Compound	Symmetry	System	Functional	Remark	Result	expt.
Pb$_{2}$SnS$_{2}$Se	I4/mmm	+1.5% biaxial strain in the (001) plane	DFT (LDA)	-	computed bandgap 0.00 eV	-
BPSe4	I-4	-	BLYP	doubtful	harmonic mean of the directional hole effective masses 0.487 mₑ	-
MgAgSb	F$\bar{4}$3m	-	DFT-PBEsol	-	density of states N(E) averaged over approximately E$_{F}$ ± 0.4 eV 0.161 states/eV per atom; Voigt–Reuss–Hill shear modulus 19.59 GPa; Hill-averaged Young's modulus 53.59 GPa; C$_{11}$ 79.40 GPa; C$_{12}$ 61.48 GPa; C$_{44}$ 32.83 GPa	MgAgSb (I-4c2): Young's modulus = 55 GPa (polycrystal, nanostructure, indentation)
KZnAs	P6$_{3}$/mmc	+0.5% uniaxial strain along [0001]	PET-OMat-S (machine-learned potential)	-	E(ε) − E(0) 0.086 meV atom⁻¹; uniaxial stress σ (positive in tension) 0.199 GPa	-